Calculated properties

When Be3Cd2Zn2Se7 (R3m) is calculated with DFT-PBEsol, the enthalpy of formation is -0.61 eV/atom.

We ran hybrid DFT (HSE06) on ordered Cd0.5Hg0.25Zn0.25Te (Cm) (remark: without LO-TO splitting) and found that its highest optical phonon frequency at Γ is 168 cm-1.

When Mg2ZnCd3Se2Te4 (C2) is calculated with DFT-PBEsol, the compression modulus is 44 GPa.

We ran DFT-PBEsol on ordered LiCl0.75Br0.25 (Pm-3m) (biaxial ε∥ = +1.2%, (001) plane) and found that its frequency of the lowest Γ-point optical mode (negative values denote imaginary frequencies) is 90.07 cm-1.

When BiSb3S4TeSe (Cm) is calculated with rVV10, the electron effective mass m* is 0.62 m_e.

We ran MACE-MPA-0 (machine-learned potential) on NaBeSb (P6_3/mmc) and found that its average volume per atom is 23.6 Å3/atom. In the lab, it shows a volume of 23.10 Å³/atom (diffraction).

When Pb3Nb2O8 (R-3m) is calculated with MACE-MPA-0 (machine-learned potential), the enthalpy of formation is -2.03 eV/atom.

We ran DFT-PBEsol on InB4Sb5 (Imm2) (remark: without LO-TO splitting) and found that its highest optical phonon frequency at Γ is 592 cm-1.